First-principles data

PBE gives Ni$_4$AlGe (space group Pmc2$_1$) an a-axis length of 3.798 Å, a b-axis length of 7.355 Å and a cell parameter along the c axis of 5.008 Å.
HSE06@PBE predicts that an ultrathin sheet of SnO (stannous oxide) (+3% uniaxial strain along a shortest lattice vector) has an electron affinity (EA) of 2.19 eV.
SevenNet-l3i5 (machine-learned potential) gives BaLaPd$_4$As$_4$ (space group C2/m) a V/N of 21.0 Å^3/atom.
PBEsol gives InAl5N6 (space group Cm) a V/N of 11.2 Å^3/atom.
PBE0@PBE gives beta-quartz silicon dioxide (-1% biaxial strain in the (0001) plane) a calculated band gap E$_g$ of 8.22 eV. When unstrained SiO2 (phase not stated) is measured, the band gap is 9.0 eV (indirect).
PET-OMAD-S (machine-learned potential) gives GaB$_4$N$_3$P$_2$ (space group R3m) a bulk elastic modulus of 206 GPa.
PBE0 predicts that SeS$_2$ (selenium disulfide) (space group C2) (+2% biaxial strain in the (010) plane, other dimensions held) has a calculated minimum direct band gap of 2.864 eV.
PBE gives CGeSi6 (space group P3m1) a V/N of 18.2 Å^3/atom.
CHGNet 0.3.0 (machine-learned potential) gives half-Heusler yttrium platinum bismuthide a V/N of 25.8 Å^3/atom.
HSE06 predicts that Zr$_6$TiTe$_2$ (space group P$\bar{6}$2m) has a calculated band gap E$_g$ of 0.00 eV.
PBE predicts that ZrWGe (space group P3m1) has a direction-averaged ρλ of 17.71 10⁻¹⁶ Ω m², a (ρλ)_ab of 15.28 10⁻¹⁶ Ω m², a (ρλ)_c of 26.00 10⁻¹⁶ Ω m², an isotropic Poisson ratio (VRH) of 0.389, a longitudinal acoustic velocity (polycrystalline average) of 4.305 km/s and a transverse sound velocity v$_t$ of the polycrystalline aggregate of 1.839 km/s.
rSCAN gives fluorite-type SnO2 (space group Fm-3m) a formation energy of -1.62 eV/atom. Measurements on SnO2 (rutile, P42/mnm) find a formation enthalpy of -138.8 kcal/mol, or -2.006 eV/atom.
GFN1-xTB (tight binding) predicts that NiSi$_2$ (nickel disilicide) (space group Fm$\bar{3}$m) (+2% biaxial strain in the (111) plane) has an E$_{strained}$ − E$_{unstrained}$ of 4.394 meV per atom and a mean in-plane stress σ$_∥$ (positive = tensile) of 2.146 GPa.
PBE+rVV10L gives Ag$_2$PdSn (space group P3m1) (remark: doubtful: it includes the strain energy of another functional's geometry) a formation energy of -0.05 eV/atom.
PBE gives Li$_3$AuO$_3$ (space group P4$_2$/mnm) a theoretical density of 5.766 g/cm³, an average distance from each atom to its closest neighbor of 1.953 Å, an a-axis length of 9.208 Å, a cell parameter along the c axis of 3.611 Å and a ⟨d⟩ from the Au site to its 4 NNs of 2.041 Å. In experiments on it, the density is 5.93 g/cm³ (powder, from unit cell) and a = 9.111, c = 3.576 Å (diffraction).
PBEsol gives NiAl$_2$ (space group I4/mmm) (+2.25% shear strain between [001] and [100]) a lowest zone-centre optic mode frequency (negative when imaginary) of 194.5 cm-1.
MACE-MPA-0 (machine-learned potential) gives LuAlO$_3$ (LuAP) (space group R3m) a lowest zone-centre optic mode frequency (negative when imaginary) of 166.3 cm-1.
HSE06 predicts that In$_2$SeS (space group P$\bar{6}$m2) has a calculated minimum direct band gap of 1.124 eV.
PBEsol predicts that CdZnGa$_4$O$_8$ (space group F$\bar{4}$3m) (on the lattice of CdZnAl4O8) has an average distance from each atom to its closest neighbor of 1.944 Å and a ⟨d⟩ from the Ga site to its 6 NNs of 1.956 Å.
LDA predicts that InSn$_3$ (space group Fm$\bar{3}$m) has a N(E) within ~0.2 eV of E$_F$ of 0.559 states/eV per atom.
PBEsol predicts that Fe$_5$Pd (space group P$\bar{3}$m1) (remark: not the ground state) has a formation energy of 0.22 eV/atom.
vdW-DF gives Cu$_2$InGaO$_4$ (space group C2/m) (remark: doubtful) a hole effective mass m$_h$* harmonically averaged over directions of 3.266 mₑ.
MACE-MPA-0 (machine-learned potential) predicts that ZrNb$_3$O$_8$ (space group Pmmm) has a formation energy of -2.78 eV/atom.
PBE+U gives PdCo2F6 (space group Cmce) a V/N of 12.5 Å^3/atom.